First-principles data

compound, space group, theory, remark, theoretical band-gap energy [eV], experiment
AgNO3, R3c, DFT-HSE06, -, 3.58, -
La4Bi3Se, "P2/c, No. 13", r²SCAN+rVV10, -, 0.00, -
rock-salt SrO, "Fm-3m, No. 225", r²SCAN0, -, 5.85, band gap = 5.7 eV
CaZn2O3, Immm, DFT-r2SCAN, -, 1.82, -
SnGe4O9, "C2, No. 5", DFT-HSE06, -, 4.67, -
SnS2, "R-3m, No. 166", DD-r²SCANH with spin-orbit coupling, -, 2.56, "SnS2 (P-3m1): band gap = 2.28 eV (single crystal, 300 K, indirect, XPS and IPES)"
HgBeSe2, I-42d, r²SCAN+rVV10, -, 1.38, -
GaTiTaO6, "P42nm, No. 102", DFT-HSE06, -, 3.51, -
K3BrCl2, Immm, DFT-HSE06, -, 6.01, -
Ag2CdGeTe3S, Cm, DFT-HSE06, -, 0.77, -
CaIn2Bi, "P4/nmm, No. 129", r²SCAN+rVV10, -, 0.00, -
CaSmAlO4, "I4mm, No. 107", DFT-HSE06, 4f levels left out, 4.84, -
Ca2Ga2O5, "Pbca, No. 61", DFT-HSE06, -, 4.91, -
Li2CuW2O8, P-1, r²SCAN+U, -, 2.28, -
TmGaO3, "Pnma, No. 62", HSEsol, 4f levels left out, 6.05, -
SnSe2, Fdd2, DFT-HSE06, -, 2.41, "SnSe2 (phase not stated): band gap = 1.0 eV (single crystal, indirect)"